## triclinic CaMg$_{3}$As$_{2}$N$_{6}$ (P1)
DFT (PBEsol) results
volume: 12.7 A^3/atom

## Fe3Ge (Fm-3m), +1.2% uniaxial strain along [111]
MACE-MPA-0 (machine-learned potential) results
volume: 12.1 A^3/atom
experiment: unstrained Fe3Ge (P63/mmc): volume 12.21 Å³/atom (diffraction)

## hexagonal NbPdGa (P6$_{3}$/mmc)
rSCAN results
volume: 15.6 A^3/atom

## InSi3C3N (Pm)
PET-OMat-S (machine-learned potential) results
volume: 11.6 A^3/atom